rVV10 predicts that Al2Cl2IBr3 [P1, #1] has a directional harmonic mean hole mass ⟨1/mh*⟩⁻¹ of 1.182 m_e, a shear modulus (VRH average) of 10.06 GPa, a VRH-averaged elastic modulus E of 25.84 GPa, a Γ-point frequency of the computational cell's topmost phonon branch of 369.5 cm^-1, a mixing enthalpy with respect to P1 AlClBr2 and P1 AlClI2 of 5.267 meV/atom and a VRH Poisson's ratio of 0.285.

GGA-PBEsol predicts that Lu2ZnIn [P4/mmm] has a volume per atom of 22 Å³/atom.

GGA-PBEsol gives Ga5AlP4Bi2 [Pmm2] (on the lattice of Ga5AlP4Sb2) a N(E) within ~0.4 eV of EF of 0.066 states/eV per atom.

optB88-vdW gives Sn3GeS2Se6 [P3m1, #156] (under uniaxial strain of +2.4% in the [1-100] direction) a strain energy per atom of 3.652 meV/atom and an axial stress under uniaxial loading (tensile positive) of 1.847 GPa.

HSE06 hybrid DFT predicts that Nb [Fd-3m, #227] has a theoretical energy gap of 0.0 eV. Experimentally, Nb (phase not stated) has a band gap of 0 eV (a metal, no gap).

rev-vdW-DF2 predicts that Mo2SSeTe2 [R3m, #160] ((0001) biaxial strain, ε = -1.2%) has a theoretical min. direct gap of 1.067 eV.

r2SCAN meta-GGA gives Pb3HgSe2Te2 [P3m1, #156] a volume per atom of 40 Å³/atom.

HSE06 hybrid DFT predicts that Sc3P2Se [Immm, #71] has a theoretical energy gap of 0.0 eV.

PET-OMAD-S (machine-learned potential) gives Mg2GeO4 [Imma] (remark: without LO-TO splitting) an ω_max(Γ) of 684 cm^-1. In the lab, Mg2GeO4 (Fd-3m) shows a highest zone-centre phonon of 777 cm⁻¹ (powder, Raman).

HSEsol gives rhombohedral NiF3 [R-3c, #167] a volume per atom of 11 Å³/atom.

PBEsol+SOC predicts that MoSi2-type Au2Al [I4/mmm, #139] (remark: without LO-TO splitting) has an ω_max(Γ) of 201 cm^-1.

DFT-LDA predicts that CuSnBi [F-43m, #216] (pressure: 3 GPa) (remark: without LO-TO splitting) has an ω_max(Γ) of 124 cm^-1.

r2SCAN meta-GGA gives Al4P3Sb [Amm2, #38] (under uniaxial strain of -3.6% in the [100] direction) a lowest Γ-point phonon frequency excluding acoustic modes (imaginary reported as negative) of 63.70 cm^-1, a Tr(κL)/3 at 300 K of 37.46 W/m·K and a mean phonon thermal conductivity κph at 300 K, excluding phonon-isotope scattering of 38.05 W/m·K.

SCAN gives HfZrMo2 [Fm-3m, #225] (remark: doubtful: the average over energy may be far from the value at the Fermi level itself, and can even change the other way) a N(E) within ~0.2 eV of EF of 1.641 states/eV per atom.

HSE06 hybrid DFT gives Ag3Sb [Pmmn] a N(E) within ~0.4 eV of EF of 0.163 states/eV per atom.

LAK predicts that Hf4AlN2Te [P-6m2] has a formation enthalpy of -1.0 eV per atom.

r2SCAN meta-GGA predicts that Hf2GaN [P6_3/mmc, #194] (under uniaxial strain of +1.5% in the [1-100] direction) has an a-axis length of 3.238 Å, a cell parameter along the c axis of 13.77 Å, a density of 11.81 g/cc, an average nearest-neighbor distance of 2.396 Å, a minimum distance from Hf to its nearest neighbors of 2.239 Å and a maximum distance from Hf to its first-shell neighbors of 2.260 Å.

PET-OMAD-S (machine-learned potential) gives Bi2S2Se [Immm, #71] a volume per atom of 29 Å³/atom.

r2SCAN meta-GGA gives FrBrCl [C2/m, #12] (pressure: 4 GPa) a volume per atom of 35 Å³/atom.

r²SCAN+rVV10 predicts that CoBiSe [Pmn2_1, #31] has a N(E) within ~0.2 eV of EF of 0.310 states/eV per atom.

GGA-PBEsol predicts that Hf2RhCu [P4/mmm] (remark: without LO-TO splitting) has an ω_max(Γ) of 161 cm^-1.

HSE06 hybrid DFT predicts that MoWIrNi [Fmmm, #69] has a volume per atom of 14 Å³/atom.

GGA-PBEsol predicts that ZnAl2Se4 [P-42m, #111] has a formation enthalpy of -0.8 eV per atom.

GGA-PBEsol gives SrCuTeF [P4/nmm, #129] (under uniaxial strain of +1.2% in the [100] direction) a one-third of the trace of the high-frequency dielectric tensor of 6.933 and a n_avg (long-wavelength limit, mean over directions) of 2.633.